Simulation summary

Crystal; Symmetry; Case; Functional; Result; lab value
kotulskite (PdTe); P63/mmc; -; DFT (LDA); calculated energy band gap 0.00 eV; band gap = 0 eV (a metal, no gap)
strontium carbonate(1 1 0); Pnma; 11.2 Å film; DFT-PBE; electron affinity 2.12 eV; -
FeSi-type PtGa(1 1 0); -; 3.5 Å film; MACE-MPA-0 (machine-learned potential); γ_surf 0.99 J m-2; -
InGaAl2PN3; Pm; -; MACE-MPA-0 (machine-learned potential); cell volume per atom 15.6 Å³ per atom; -